DFT results

formula	space group	theory	calculated energy band gap [eV]	expt.
CuCd3AlTe5	P1	HSE06 with spin-orbit coupling	1.4	-
HfSnGeS4	Pnma	TASK	1.6	-
silver thiophosphate	Pmn2₁, #31	HSE	2.2	band gap 2.43 eV (powder, diffuse reflectance)
Rh₂SiSe₃	Pm, #6	HSE	0.0	-